{"compound": "CaGaN3Sr2", "space_group": "No. 123", "method": "r2SCAN", "remark": "doubtful", "min. optical phonon freq. at Γ (imag. as negative) [1/cm]": 48.05}
{"compound": "rutile GeO2", "space_group": "P42/mnm", "system": "+1% uniaxial strain along [110]", "measured": "unstrained GeO2 (P42/mnm): electronic permittivity 4.1 (in the basal plane); unstrained GeO2 (crystalline, 6-coordinated Ge, P42/mnm): refractive index 2.016 (at 589 nm, mean over crystal directions if anisotropic)", "method": "r2SCAN", "min. optical phonon freq. at Γ (imag. as negative) [1/cm]": 168.8, "mean clamped-ion dielectric constant": 4.022, "static refractive index n(0) averaged over directions": 2.006}
{"compound": "CuIn3P2S2", "space_group": "P-4m2", "method": "HSE06", "min. optical phonon freq. at Γ (imag. as negative) [1/cm]": 58.24}
{"compound": "AgCaCsTe2", "space_group": "No. 119", "method": "PBEsol", "min. optical phonon freq. at Γ (imag. as negative) [1/cm]": 43.00, "mean clamped-ion dielectric constant": 5.890, "static refractive index n(0) averaged over directions": 2.427, "signed birefringence (nε − nω)": -0.118}
{"compound": "C3Mo2Ti2", "space_group": "No. 12", "system": "+1.5% biaxial strain in the (001) plane", "method": "PBEsol", "min. optical phonon freq. at Γ (imag. as negative) [1/cm]": 182.9}
{"compound": "Ag2CdSiSe3Te", "space_group": "Cm", "method": "SOGGA", "min. optical phonon freq. at Γ (imag. as negative) [1/cm]": 20.19}
{"compound": "BrSbSe", "space_group": "No. 186", "method": "rev-vdW-DF2", "min. optical phonon freq. at Γ (imag. as negative) [1/cm]": 21.67}
{"compound": "In5N2As3", "space_group": "Imm2", "method": "PBEsol", "min. optical phonon freq. at Γ (imag. as negative) [1/cm]": 42.50}
{"compound": "CdMg4S4Se", "space_group": "No. 119", "system": "-3% biaxial strain in the (110) plane", "method": "PBEsol", "min. optical phonon freq. at Γ (imag. as negative) [1/cm]": 48.68, "mean clamped-ion dielectric constant": 4.658, "static refractive index n(0) averaged over directions": 2.158}
{"compound": "Cd2SSe2Zn", "space_group": "No. 156", "method": "r2SCAN", "min. optical phonon freq. at Γ (imag. as negative) [1/cm]": 23.56}
{"compound": "O3SnSr", "space_group": "No. 63", "method": "PBEsol", "min. optical phonon freq. at Γ (imag. as negative) [1/cm]": 88.56, "mean clamped-ion dielectric constant": 4.373, "static refractive index n(0) averaged over directions": 2.091}
{"compound": "In5GaAs2Sb4", "space_group": "C2", "system": "+4.5% biaxial strain in the (001) plane, other dimensions held", "method": "SOGGA", "min. optical phonon freq. at Γ (imag. as negative) [1/cm]": 44.97}
{"compound": "CdKRbTe2", "space_group": "No. 119", "method": "PET-MAD-S 1.6+D3(BJ) (machine-learned potential)", "min. optical phonon freq. at Γ (imag. as negative) [1/cm]": 17.71}
{"compound": "AlLu2O6Y", "space_group": "No. 148", "method": "PET-OMAD-S (machine-learned potential)", "min. optical phonon freq. at Γ (imag. as negative) [1/cm]": 104.5}
{"compound": "AgNi2Ta", "space_group": "No. 123", "method": "PBEsol", "min. optical phonon freq. at Γ (imag. as negative) [1/cm]": 106.1}
{"compound": "AsB4PSb2", "space_group": "No. 160", "method": "HSE06", "min. optical phonon freq. at Γ (imag. as negative) [1/cm]": 84.12}
{"compound": "Au5Cu", "space_group": "No. 65", "method": "PET-OMat-S (machine-learned potential)", "min. optical phonon freq. at Γ (imag. as negative) [1/cm]": 52.03}
{"compound": "Mo6Ta", "space_group": "No. 166", "system": "+2% biaxial strain in the (0001) plane", "method": "EAM (force field)", "min. optical phonon freq. at Γ (imag. as negative) [1/cm]": 131.2}
{"compound": "Sr2TeBr2", "space_group": "R-3m", "method": "r2SCAN+D3(BJ)", "min. optical phonon freq. at Γ (imag. as negative) [1/cm]": 55.06}
{"compound": "BaRb2Sb2Sr", "space_group": "No. 115", "method": "SevenNet-l3i5 (machine-learned potential)", "min. optical phonon freq. at Γ (imag. as negative) [1/cm]": 31.20}
{"compound": "BaO6SnTe", "space_group": "No. 188", "method": "SevenNet-l3i5 (machine-learned potential)", "min. optical phonon freq. at Γ (imag. as negative) [1/cm]": 46.97}
{"compound": "AgAlO2", "space_group": "No. 194", "method": "PBEsol", "min. optical phonon freq. at Γ (imag. as negative) [1/cm]": 51.69, "mean clamped-ion dielectric constant": 6.022, "static refractive index n(0) averaged over directions": 2.454, "signed birefringence (nε − nω)": -0.171}
{"compound": "NbPt3", "space_group": "No. 221", "method": "HSE06", "min. optical phonon freq. at Γ (imag. as negative) [1/cm]": 105.7}
{"compound": "wurtzite GaN", "space_group": "P63mc", "system": "+2.25% shear strain between [1-100] and [11-20]", "method": "PBEsol", "min. optical phonon freq. at Γ (imag. as negative) [1/cm]": 136.1}
{"compound": "Cd2P3Pb2Sb", "space_group": "No. 5", "system": "on the lattice of Cd2Sn2P3Sb", "method": "PBEsol", "min. optical phonon freq. at Γ (imag. as negative) [1/cm]": 29.73}
{"compound": "Fe2PSiY", "space_group": "No. 107", "method": "PBEsol", "min. optical phonon freq. at Γ (imag. as negative) [1/cm]": 180.6}
{"compound": "Pb4SSe2Te", "space_group": "R3m", "system": "at 3 GPa", "method": "HSE06", "min. optical phonon freq. at Γ (imag. as negative) [1/cm]": 39.35}
{"compound": "Br2Cl4Cs2S", "space_group": "No. 139", "method": "PBEsol", "min. optical phonon freq. at Γ (imag. as negative) [1/cm]": 43.21, "mean clamped-ion dielectric constant": 3.929, "static refractive index n(0) averaged over directions": 1.982, "signed birefringence (nε − nω)": 0.123}
{"compound": "Al2Co3W", "space_group": "No. 123", "system": "+1.5% biaxial strain in the (001) plane", "method": "EAM (force field)", "remark": "doubtful: it relaxed to a cell whose proportions differ from the given one's by over 8%", "min. optical phonon freq. at Γ (imag. as negative) [1/cm]": 89.30}
{"compound": "1T-PtSe2", "system": "+1% uniaxial strain along [11-20]", "method": "rVV10", "min. optical phonon freq. at Γ (imag. as negative) [1/cm]": 148.0}
{"compound": "HfMo4Sc", "space_group": "No. 216", "method": "PBEsol", "min. optical phonon freq. at Γ (imag. as negative) [1/cm]": 138.4, "dimensionless electron–phonon coupling λel-ph": 0.380, "electronic mean free path ℓ at 300 K [nm]": 6.648}
{"compound": "Al2CuIr", "space_group": "No. 123", "method": "GAM", "min. optical phonon freq. at Γ (imag. as negative) [1/cm]": 139.7}